Computed values

r2SCAN+D3(BJ) run on AlPSiSe (space group P3m1) finished: CBM effective mass = 0.48 mₑ
hybrid DFT (HSE06) run on Ag2CdSiSe2S2 (space group Pc) finished: average distance from S to the nearest atom = 2.137 angstrom, average distance from Se to the nearest atom = 2.283 angstrom
PBEsol+D3(BJ) run on NaLiS (space group F-43m) (remark: doubtful) finished: harmonic mean of the directional hole effective masses = 0.874 mₑ
PET-MAD-S 1.6 (machine-learned potential) run on ordered Mg0.5Zn0.5NaF3 (space group Fm-3m) finished: wavenumber of the lowest-lying optical phonon at the Brillouin zone centre (negative if imaginary) = -133.0 cm-1
DFT (PBEsol) run on TaCo2Al (space group P4/mmm) finished: volume = 12.5 Å³ per atom
DFT (r2SCAN) run on MnBeGeSiAs4 (space group I-4) finished: largest single-site spin moment (m_max) = 4.250 μB, mixing enthalpy with respect to I-4 Be2GeSiAs4 and I-4 Mn2GeSiAs4 = 27.64 meV/atom, DOS within ~0.4 eV of E_F = 0.038 states/eV per atom, DOS spin polarization near E_F = 40.23 %
rSCAN run on PbZn3S2Se2 (space group Pm) (remark: doubtful: it includes the strain energy of another functional's geometry) finished: ΔH_f = -0.73 eV/atom
DFT (r2SCAN) run on Ir2InSn (space group P4/mmm) finished: e-ph resistivity at room temperature (I ∥ ab) = 14.04 uOhm cm, c-axis resistivity due to electron-phonon scattering at room temperature = 7.369 uOhm cm, EPC constant λ = 0.418, electronic mean free path at room temperature = 12.96 nm
r2SCAN+D3(BJ)-ATM run on SrCu2Zn (space group R-3m) finished: calculated band gap E_g = 0.00 eV
hybrid DFT (HSE06) run on AuGaSe2 (space group P4_2/m) (remark: without LO-TO splitting) finished: highest-frequency Γ mode without LO–TO splitting = 289 cm-1
hybrid DFT (HSE06) run on ordered Cs1.5K0.5AuAs (space group Pm) finished: calculated band gap E_g = 1.43 eV
MS2 run on ordered KMg0.5Cd0.5P (space group P-4m2) finished: calculated band gap E_g = 1.37 eV
r2SCAN+D3(BJ) run on scandium disilicide (space group P2_1/m) finished: DOS within ~0.4 eV of E_F = 0.368 states/eV per atom
DFT (r2SCAN) run on Sc3In3GaN7 (space group R3m), ε_biax = +1% in the (0001) plane finished: lattice constant a = 3.240 angstrom, cell length c = 54.55 angstrom, crystal density = 6.501 g/cm3, average nearest-neighbor distance = 2.261 angstrom, minimum first-shell distance around Ga = 2.200 angstrom, distance from Ga to its farthest first-shell neighbor = 2.203 angstrom
vdW-DF3-opt2 run on V3Se2 (space group I4/mmm) (remark: doubtful: it includes the strain energy of another functional's geometry) finished: ΔH_f = -0.53 eV/atom
DSH run on SnTiF6 (space group Fm-3m), on the lattice of SnHfF6 finished: calculated band gap E_g = 7.48 eV
DFT (PBEsol) run on KLa2FeO6 (space group R-3) finished: C33 = 124.7 GPa, C44 = 20.18 GPa, largest single-site spin moment (m_max) = 2.276 μB, ν (Hill average) = 0.338, polycrystalline longitudinal sound velocity = 4.181 km/s, polycrystalline shear wave velocity = 2.068 km/s
DFT (r2SCAN) run on InGaB2As3Sb (space group Cm) finished: crystal density = 5.658 g/cm3, average nearest-neighbor distance = 2.227 angstrom, lattice constant a = 12.73 angstrom, unit-cell edge length b = 3.789 angstrom, cell length c = 6.812 angstrom, angle between the a and c axes of the conventional cell = 99.05 deg
DFT (PBEsol) run on Pb3Hf2ZrO9 (space group P3m1) finished: low-frequency dielectric constant = 48.5
DFT (PBEsol) run on Rh4TiAl5 (space group P4/mmm) finished: DOS within ~0.2 eV of E_F = 0.341 states/eV per atom, Hill shear modulus = 95.50 GPa, modulus of elasticity (Hill average) = 243.6 GPa, C11 = 315.7 GPa, C12 = 109.7 GPa, C13 = 140.1 GPa
optB88-vdW run on IrCoAl2 (space group Fm-3m) finished: DOS within ~0.2 eV of E_F = 0.473 states/eV per atom, mean carrier speed at the Fermi energy = 3.330 10⁵ m/s
vdW-DF-cx run on YNiSi (space group P4/nmm) finished: volume = 17.4 Å³ per atom
PET-OMAD-S (machine-learned potential) run on A15 niobium-tin finished: ΔH_f = -0.22 eV/atom; vs lab value: NbSn0.3333 (alloy, Pm-3n): formation enthalpy = -0.1678 eV/atom (298 K, Knudsen effusion mass spectrometry at high temperature)
rVV10 run on InGaSSe2 (space group R3m) finished: volume = 25.6 Å³ per atom